DFT (r2SCAN) predicts that tetragonal B2 Ni1 Ti2 (P4/mbm, tetragonal) has a modulus of rigidity of 164 GPa and a Young's modulus of elasticity of 396 GPa.
DFT (r2SCAN) predicts that the (100) surface plane of cubic B6 Y1 (Pm-3m, cubic) has a surface energy of 2.1 J/m2.
DFT (r2SCAN) predicts that tau-boride V2Co21B6 has a formation energy per atom of -0.2 eV/atom.
hybrid DFT (HSE06) predicts that orthorhombic In1 O3 Y1 (Pnma, orthorhombic) has a HSE06 conduction-band complexity factor of 1, a HSE06 conduction-band effective mass in the light-mass direction of 0.37 mₑ, an effective mass m* of electrons along the axis of largest mass from the HSE06 hybrid functional of 0.41 mₑ, a HSE06 minimum direct CB1–CB2 splitting near the CBM of 2.26 eV, an assured HSE06 conduction-band complexity factor of 1 and an assured m*_DOS,e (HSE06) of 0.38 mₑ.
r2SCAN+rVV10 predicts that CaSb2O4 (C2/m) has a net magnetic moment μ of 0.0 μB/atom.
r2SCAN+rVV10 predicts that the (10-1) surface plane of monoclinic Co2 Mg3 Y4 (P2/m, monoclinic) has a surface energy of 1.0 J/m2.
DFT (r2SCAN) predicts that the (010) surface plane of orthorhombic Mg16 P1 S15 (Fmm2, orthorhombic) has a surface energy of 0.6 J/m2.
r2SCAN+rVV10, against HSE06's band edges predicts that a Ba vacancy in orthorhombic As1 Ba2 I1 S3 (Pnma, orthorhombic) has a position of the defect's donor level below E_CBM of 2.70 eV, an acceptor ionisation energy (E_A − E_V) of 0.71 eV and a depth ΔE of the deepest defect level from the closer of E_c and E_v of 1.00 eV.
r2SCAN+rVV10 gives bismutocolumbite (BiNbO4) a calculated density of 7.36 g/cm^3, an E_hull (compound itself excluded from the hull) of -36 meV/atom and a crystal binding energy relative to isolated atoms of 5.81 eV/atom. When BiNbO4 (phase not stated) is measured, the density is 7.297 g/cm³ (from XRD lattice parameters).
hybrid DFT (HSE06) predicts that perovskite BiInO3 (Pna2_1, orthorhombic) has a computed band gap of 4.1 eV.
r2SCAN+rVV10 gives hexagonal As1 V1 (P6_3/mmc, hexagonal) an incompressibility of 112 GPa.
r2SCAN+rVV10 predicts that cubic Au (Fm-3m, cubic) has a mean specific surface energy of the Wulff polyhedron of 1.297 J/m2, a dominant facet family's share of the equilibrium crystal shape (ECS) area of 44 %, a Wulff shape flatness of 1, a particle elongation (Gibbs–Wulff construction) of 1, an ECS sphericity of 0.96 and a nanoparticle formation energy (size 5 nm) of 0.176 eV/atom. When it is measured, the mean surface energy is 1.4 J/m² (fcc, solid surface tension).
hybrid DFT (HSE06) gives monoclinic O5 Pb2 W1 (C2/m, monoclinic) a computed minimum direct band gap of 4.29 eV. In the lab, O5 Pb2 W1 (C2/c) shows a band gap of 3.4 eV (powder, UV/Vis reflectance edge).
r2SCAN+rVV10 predicts that orthorhombic N3 Na1 Si2 (Cmc2_1, orthorhombic) has a volume per atom of 10 Å³ per atom. Experimentally, it has a volume of 10.59 Å³/atom (293 K, diffraction).
derived from a search for surface states (r2SCAN) predicts that triclinic ordered CuIn0.5Al0.5Te0.5S1.5 (P1, triclinic) (remark: may differ on a face or cut of like energy) has a surface band gap as a percentage of the bulk gap at the semi-local level of 100 %.
DFT (r2SCAN) predicts that trigonal Ir2 Pt1 (P-3m1, trigonal) has an incompressibility of 336 GPa.